Q: What does GGA-PBEsol give for Al5P4Sb (I-4) (remark: without LO-TO splitting)?
A: The highest optical phonon frequency at Γ is 425 cm⁻¹.

Task: estimate the r2SCAN meta-GGA result for HfSiO4 (I41/amd) (+3.38% shear strain between [100] and [001]) (remark: without LO-TO splitting).
Answer: highest optical phonon frequency at Γ 1029 cm⁻¹
Experimentally, unstrained HfSiO4 (I41/amd) has a highest zone-centre phonon of 1022 cm⁻¹ (powder, Raman spectroscopy).

Q: What does PET-MAD-S 1.6+D3(BJ) (machine-learned potential) give for Ca2SnO4 (Pbam) (-1.5% uniaxial strain along [001], other dimensions held) (remark: without LO-TO splitting)?
A: The highest optical phonon frequency at Γ is 619 cm⁻¹.

Task: estimate the MACE-MPA-0 (machine-learned potential) result for MnCoFe6 (Pmm2) (remark: without LO-TO splitting).
Answer: highest optical phonon frequency at Γ 171 cm⁻¹